Calculated properties

Calculations on Ca3MnC4 [C2/m] with DFT (PBEsol) yield a mean atomic volume of 15 A^3/atom.
Experiment gives AgAlSe2 (I-42d) a volume of 23.83 Å³/atom (diffraction). Calculations on AgAlSe2 [#194] with OFR2 yield a mean atomic volume of 23 A^3/atom.
With PET-OMAD-S (machine-learned potential), we obtain for chalcopyrite MgSnAs2 [#122] a mean atomic volume of 28 A^3/atom.
Calculations on Ca4AgZn [#123] with SG4 yield a mean atomic volume of 30 A^3/atom.
Calculations on Hf2Mn3Ir [#166] ((11-20)-plane biaxial strain: -3%) with HSE06 hybrid DFT (remark: not the ground state; doubtful) yield a mean atomic volume of 16 A^3/atom.
Calculations on Pb4SnSSe4 [#160] with BEEF-vdW yield a mean atomic volume of 30 A^3/atom.
With rVV10, we obtain for PdGeS4 [C2/m] a mean atomic volume of 20 A^3/atom.
With r2SCAN meta-GGA, we obtain for Ba2IrCu [#160] (under 2 GPa) a mean atomic volume of 32 A^3/atom.
With DFT-LDA, we obtain for CdRhNiIn [F-43m] a mean atomic volume of 15 A^3/atom.
Calculations on In2AlGaS4 [I-42m] with DFT (PBEsol) yield a mean atomic volume of 22 A^3/atom.
With MACE-MPA-0 (machine-learned potential), we obtain for YNb2Ru3 [#123] a mean atomic volume of 18 A^3/atom.
With r2SCAN meta-GGA, we obtain for Cu2CdSiS2Te2 [#5] a mean atomic volume of 23 A^3/atom.
Experiment gives TiN (Fm-3m) a volume of 9.49 Å³/atom (diffraction). Calculations on TiN with r2SCAN meta-GGA yield a mean atomic volume of 9 A^3/atom.
With DFT-LDA, we obtain for Ta3Se [#223] a mean atomic volume of 17 A^3/atom.
When HfO2 (P21/c) is measured, the volume is 11.53 Å³/atom (diffraction). Calculations on cotunnite HfO2 [#62] with HSE06 hybrid DFT yield a mean atomic volume of 10 A^3/atom.
With HISS, we obtain for Pd2AuIn [P4/mmm] a mean atomic volume of 17 A^3/atom.